Ta<sub>2</sub>W<sub>2</sub>C<sub>3</sub> (C2/m) | optB86b-vdW | calculated band gap: 0.00 eV
AgPt<sub>3</sub> (I4/mmm) | hybrid DFT (HSE06) | calculated band gap: 0.00 eV
AuIn2 (I4/mcm) | optB86b-vdW | calculated band gap: 0.00 eV; vs measured: AuIn2 (Fm-3m): band gap 0 eV (a metal, no gap)
indium monoxide (I4/mmm) | WC | calculated band gap: 0.53 eV
Al<sub>4</sub>InSb<sub>5</sub> (I-4m2), biaxial ε<sub>∥</sub> = -2.4%, (001) plane | hybrid DFT (HSE06) | calculated band gap: 1.49 eV
In<sub>2</sub>TaTi<sub>3</sub> (P4/mmm) | r²SCAN-L | calculated band gap: 0.00 eV
Fe<sub>2</sub>PbI<sub>6</sub> (C2/m) | TASK | calculated band gap: 1.00 eV
La2O3 (R-3c) | WC | calculated band gap: 3.64 eV; vs measured: La2O3 (P-3m1): band gap 6.0 eV (approximate)
ZnTi (Cmmm) | DFT (PBEsol) | calculated band gap: 0.00 eV
Pb<sub>3</sub>SnTe<sub>4</sub> (Pm-3m) | DFT-LDA | calculated band gap: 0.00 eV
AgCuLa<sub>2</sub> (R3m) | DFT (r2SCAN) | calculated band gap: 0.00 eV
KAg3ZrSe4 (P-43m), -0.8% uniaxial strain along [110] | HISS | calculated band gap: 2.44 eV